Within PET-MAD-S 1.6 (machine-learned potential), Zn2SeTe (P3m1) (-1.5% biaxial strain in the (11-20) plane) (remark: without LO-TO splitting) is found to have a highest zone-center phonon frequency of 215 cm-1.
Cu2CdZnO4 (Cm) was studied in PET-OMat-S (machine-learned potential) (remark: without LO-TO splitting), where its highest zone-center phonon frequency equals 504 cm-1.
AlAs (aluminium arsenide) was studied in GFN1-xTB (tight binding) (remark: without LO-TO splitting), where its highest zone-center phonon frequency equals 338 cm-1. In experiments on it, the highest zone-centre phonon is 363 cm⁻¹ (zinc blende, Raman).
rock salt scandium monoarsenide ((001) biaxial strain, ε = +2%) was studied in PET-OMat-S (machine-learned potential) (remark: without LO-TO splitting), where its highest zone-center phonon frequency equals 229 cm-1.
Na2TaNbO6 (R3) was studied in SevenNet-0 (machine-learned potential) (remark: without LO-TO splitting), where its highest zone-center phonon frequency equals 899 cm-1.
1T-rhodium ditelluride (P-3m1, #164) ((0001) biaxial strain, ε = +2.4%) was studied in PET-MAD-S 1.6 (machine-learned potential) (remark: without LO-TO splitting), where its highest zone-center phonon frequency equals 177 cm-1.
Within MACE-MPA-0 (machine-learned potential), ZnMgO2 (R-3m, #166) ((0001) biaxial strain, ε = -1%) (remark: without LO-TO splitting) is found to have a highest zone-center phonon frequency of 521 cm-1.
PdCoSi2 (P2_1, #4) was studied in MACE-MPA-0 (machine-learned potential) (remark: without LO-TO splitting), where its highest zone-center phonon frequency equals 363 cm-1.
Within rigid-ion Morse (force field), Zn3MgO4 (I-42m, #121) ((100) biaxial strain, ε = +3%) (remark: without LO-TO splitting) is found to have a highest zone-center phonon frequency of 628 cm-1.
GeSi2 (Imm2) (at 1 GPa) was studied in Tersoff (force field) (remark: without LO-TO splitting), where its highest zone-center phonon frequency equals 522 cm-1.
Sn2CdPb3S6 (Cmmm, #65) was studied in MACE-MPA-0 (machine-learned potential) (remark: without LO-TO splitting), where its highest zone-center phonon frequency equals 223 cm-1.
Within GFN1-xTB (tight binding), AlB4N3As2 (Cm, #8) (remark: doubtful: it relaxed to a cell whose proportions differ from the given one's by over 8%; without LO-TO splitting) is found to have a highest zone-center phonon frequency of 1177 cm-1.
Within r2SCAN meta-GGA, NaLuS2 (sodium lutetium sulfide) (R-3m, #166) ([1-100]–[11-20] shear strain: +3.6%) (remark: without LO-TO splitting) is found to have a highest zone-center phonon frequency of 291 cm-1.
Within GGA-PBEsol, A15 PtNb3 (Pm-3n, #223) (P = 2 GPa) (remark: without LO-TO splitting) is found to have a highest zone-center phonon frequency of 277 cm-1.
Within PET-MAD-S 1.6+D3(BJ) (machine-learned potential), Al2Se2ClBr (Pmm2, #25) (remark: without LO-TO splitting) is found to have a highest zone-center phonon frequency of 398 cm-1.
Within r2SCAN meta-GGA, Bi2Li5Na (P3m1, #156) (remark: without LO-TO splitting) is found to have a highest zone-center phonon frequency of 366 cm-1.
Co2GePd2Si5 (P4mm, #99) was studied in MACE-MPA-0 (machine-learned potential) (remark: doubtful: it relaxed to a cell whose proportions differ from the given one's by over 8%; without LO-TO splitting), where its highest zone-center phonon frequency equals 326 cm-1.
chalcopyrite ZnSiAs2 (I-42d) (-3% biaxial strain in the (001) plane, other dimensions held) was studied in GGA-PBEsol (remark: without LO-TO splitting), where its highest zone-center phonon frequency equals 421 cm-1.
Within SevenNet-l3i5 (machine-learned potential), Ga5PAs4 (R3m, #160) (remark: without LO-TO splitting) is found to have a highest zone-center phonon frequency of 332 cm-1.
Within SevenNet-0 (machine-learned potential), Na2AgI3 (P-3m1) (+1.6% biaxial strain in the (0001) plane, other dimensions held) (remark: without LO-TO splitting) is found to have a highest zone-center phonon frequency of 150 cm-1.
In2SbAs (P-4m2, #115) was studied in MACE-MPA-0 (machine-learned potential) (remark: without LO-TO splitting), where its highest zone-center phonon frequency equals 194 cm-1.
Within r2SCAN meta-GGA, In2MnO4 (Fd-3m, #227) ((001) biaxial strain, ε = +1.5%) (remark: without LO-TO splitting) is found to have a highest zone-center phonon frequency of 572 cm-1.
Ge (Ia-3) was studied in GFN1-xTB (tight binding) (remark: without LO-TO splitting), where its highest zone-center phonon frequency equals 228 cm-1. Experiment gives Ge (Fd-3m) a highest zone-centre phonon of 301 cm⁻¹ (Raman spectroscopy).
InNaSe2 (R-3m, #166) (+2.4% [1-100] uniaxial strain, lateral dimensions fixed) was studied in PET-OMat-S+D3(BJ) (machine-learned potential) (remark: without LO-TO splitting), where its highest zone-center phonon frequency equals 199 cm-1.
Within PBE+D3(BJ), ZrHf2Se6 (P-31m, #162) (P = 6 GPa) (remark: without LO-TO splitting) is found to have a highest zone-center phonon frequency of 256 cm-1.
1T-titanium disulphide ((0001) biaxial strain, ε = +1%) was studied in r2SCAN+rVV10 (remark: without LO-TO splitting), where its highest zone-center phonon frequency equals 370 cm-1.
Fe3Mn5 (I4/mmm, #139) was studied in MEAM (force field) (remark: without LO-TO splitting), where its highest zone-center phonon frequency equals 230 cm-1.
Cd3GaN (Pm-3m) was studied in PET-OMat-S (machine-learned potential) (remark: without LO-TO splitting), where its highest zone-center phonon frequency equals 325 cm-1.
Within r2SCAN meta-GGA, NbP (niobium monophosphide) (P-6m2, #187) (remark: without LO-TO splitting) is found to have a highest zone-center phonon frequency of 367 cm-1. As measured, NbP (non-centrosymmetric body-centred tetragonal (NbAs type), I41md) has a highest zone-centre phonon of 389.2 cm⁻¹ (single crystal, 300 K, polarized micro-Raman).
Within PBE+D3(BJ), H2CdO2 (P-3m1) (-0.5% uniaxial strain along [0001]) (remark: without LO-TO splitting) is found to have a highest zone-center phonon frequency of 3683 cm-1. In the lab, unstrained H2CdO2 (P-3m1) shows a highest zone-centre phonon of 3607 cm⁻¹ (powder, infrared absorption).
ZnMg5O6 (P-3m1, #164) was studied in DFT-LDA (remark: without LO-TO splitting), where its highest zone-center phonon frequency equals 697 cm-1.
Within MACE-MPA-0 (machine-learned potential), Fe7Co5Ni2 (P2/m) (remark: without LO-TO splitting) is found to have a highest zone-center phonon frequency of 257 cm-1.